At the HSE level, Ba₂Cs₂AsSb (P4mm, tetragonal) (at 0.5 GPa) shows a calculated bandgap energy of 1.57 eV. At the DFT-LDA level, ordered PbSe₀.₅Te₀.₅ (R3̄m, rhombohedral) (+3% (0001) biaxial strain) shows a calculated bandgap energy of 0.24 eV. Experiment gives unstrained PbSe0.5Te0.5 (alloy, Fm-3m) a band gap of 0.3 eV (300 K, optical gap). At the HSE level, B19 PtTi (-1% (001) biaxial strain) shows a D(E) averaged from about 0.2 eV below to about 0.2 eV above EF of 0.660 states/eV per atom, an average electron speed at the Fermi level of 4.527 10⁵ m/s, an energy difference ΔE with respect to the unstrained lattice of 4.388 meV/atom and a mean in-plane normal stress in the tension-positive convention of -4.693 GPa. At the GFN1-xTB (tight binding) level, Ag2ZnCl4 (I-42m) shows a CBM effective mass of 0.85 m_0. At the r²SCAN level, trigonal BaSi₂ (P3̄m1, trigonal) (at 1 GPa) shows a volume per atom of 25.1 A^3/atom. In the lab, BaSi2 (P-3m1) at ambient pressure shows a volume of 25.20 Å³/atom (diffraction). According to HSE, Mg2AgGaSe4 (I-42m) (+3.38% shear strain between [100] and [001]) has a calculated minimum direct band gap of 2.428 eV. According to PET-OMat-S (machine-learned potential), Zn₂Cd₃Se₂Te₃ (R3m, rhombohedral) (under biaxial strain of +1.5% in the (0001) plane, other dimensions fixed) has an energy difference ΔE with respect to the unstrained lattice of 4.004 meV/atom and a mean in-plane normal stress in the tension-positive convention of 1.335 GPa. At the r²SCAN level, Ca2NI (P63/mmc) (+3% biaxial strain in the (10-10) plane) shows a c-axis length of 14.95 Å, a mass per unit volume of 3.858 g cm⁻³, an average distance from each atom to its closest neighbor of 2.683 Å, a min. Ca–1NN distance of 2.462 Å, a maximum distance from Ca to its first-shell neighbors of 2.555 Å and a strain component in the direction normal to (101̄0) of -1.397 %. According to DFT-LDA, intermetallic ZrW₂Mo₅ (I4/mmm, tetragonal) (at the lattice parameters of TaW₂Mo₅) has a calculated bandgap energy of 0.00 eV. According to DFT-LDA, RuSrTeO₆ (P312, trigonal) (uniaxial [0001] strain of -2.4%) has a calculated bandgap energy of 0.00 eV. At the r²SCAN level, rocksalt CaO (Fm3̄m, cubic) shows a bulk modulus B0 of 117 GPa. Measurements on CaO (Fm-3m) find a bulk modulus of 114 GPa. At the GGA-PBEsol level, ordered W₀.₆Mo₀.₄C (P6̄m2, hexagonal) (remark: without LO-TO splitting) shows a maximum zone-center phonon frequency (no LO-TO splitting) of 745 1/cm. At the GGA-PBEsol level, WZrSSe₃ (P3m1, trigonal) (remark: doubtful: it includes the strain energy of another functional's geometry) shows an E_form of -0.89 eV per atom. At the HSE06+D3 level, BBr₃ (P6₃/m, hexagonal) (at 2 GPa) (remark: without LO-TO splitting) shows a maximum zone-center phonon frequency (no LO-TO splitting) of 822 1/cm. At the GGA-PBEsol level, strontium rhodium iridium germanide (SrRhIrGe₂) (I4̄m2, tetragonal) shows a volume per atom of 18.6 A^3/atom. According to DFT-LDA, cobalt nickel palladium silicide (Co₄NiPd₃Si₄) (I4̄2m, tetragonal) (at the lattice parameters of Pt₄NiPd₃Si₄) has a D(E) averaged from about 0.4 eV below to about 0.4 eV above EF of 1.088 states/eV per atom, a spin polarisation in the vicinity of the Fermi level of -40.72 % and a highest spin moment of any atom of 0.520 Bohr magnetons. According to PET-OMat-S (machine-learned potential), intermetallic Y₂CdCu₃ (P4mm, tetragonal) has an E_form of -0.18 eV per atom. According to HSE, TiNbSiGe₃ (C2, monoclinic) has a calculated bandgap energy of 0.00 eV. According to HSE06+D3(BJ), YFAt₂ (Cm, monoclinic) has a volume per atom of 28.1 A^3/atom. According to r²SCAN, hafnium platinum germanide (HfPtGe) (P6̄2m, hexagonal) has a mass per unit volume of 14.60 g cm⁻³, an average distance from each atom to its closest neighbor of 2.611 Å, an a-axis lattice constant of 6.725 Å, a c-axis length of 3.886 Å and a shortest Pt nearest-neighbor distance of 2.507 Å. At the r²SCAN level, ZrTiIr (Imma) shows a D(E) averaged from about 0.2 eV below to about 0.2 eV above EF of 0.712 states/eV per atom, a ħω_p (directional average) of 3.483 eV and a ρ0λ averaged over transport directions of 14.48 10⁻¹⁶ Ω m². At the rVV10 level, PtWS₃Se (Cm, monoclinic) shows a lowest optical-branch frequency at the BZ center (negative for an imaginary mode) of 47.70 1/cm. According to HISS, intermetallic TiRhAl₂ (I4/mmm, tetragonal) (at 4.5 GPa) has a lowest optical-branch frequency at the BZ center (negative for an imaginary mode) of -596.3 1/cm. At the LDA (VWN) level, intermetallic TaMo₃ (P2/m, monoclinic) shows a calculated bandgap energy of 0.00 eV. At the GGA-PBEsol level, intermetallic Sc₂Pt₄ZnCd (Cmmm, orthorhombic) (remark: doubtful: it relaxed to a cell whose proportions differ from the given one's by over 8%) shows a D(E) averaged from about 0.4 eV below to about 0.4 eV above EF of 0.323 states/eV per atom, a G_VRH of 75.81 GPa, a polycrystalline Young's modulus (Hill) of 198.5 GPa, a highest Γ-point phonon frequency of the simulation cell of 288.6 1/cm, a mixing enthalpy with respect to I4/mmm ScPt₂Zn and I4/mmm ScPt₂Cd of 8.255 meV/atom and a ν_VRH of 0.309. According to HSE, Cd₃ZnMg₂Se₃Te₃ (Cm, monoclinic) has an E_form of -0.84 eV per atom. At the vdW-DF-C09 level, alpha-Ta₂C (P3̄m1, trigonal) shows a D(E) averaged from about 0.2 eV below to about 0.2 eV above EF of 0.241 states/eV per atom. According to TASK, manganese palladium platinum oxide (MnPd₂PtO₆) (Cmmm, orthorhombic) (under biaxial strain of +1.5% in the (001) plane, other dimensions fixed) has a magnetization M of 0.48 μ_B/atom. At the HSE level, calcium platinum silicide (Ca₂Pt₃Si) (R3̄m, rhombohedral) shows a second-order elastic constant C33 of 242.5 GPa, a second-order elastic constant C44 of 29.55 GPa, a ν_VRH of 0.321, a polycrystalline longitudinal sound velocity of 4.355 km s⁻¹, a speed of sound (shear waves, polycrystal) of 2.235 km s⁻¹ and an elastic-constant Debye temperature TD of 284.5 K. According to r²SCAN, Na2SnGeCl6 (R3) (-1% uniaxial strain along [1-100]) has an energy difference ΔE with respect to the unstrained lattice of 0.083 meV/atom and a stress along the uniaxial loading direction (positive for tension) of -0.088 GPa. At the MS-B86bl level, yttrium scandium indium nitride (YSc₂InN) (P4/mmm, tetragonal) shows a volume per atom of 19.6 A^3/atom. According to PET-OMat-S (machine-learned potential), AlInAu₂S₂Se₂ (C2, monoclinic) has an E_form of -0.45 eV per atom.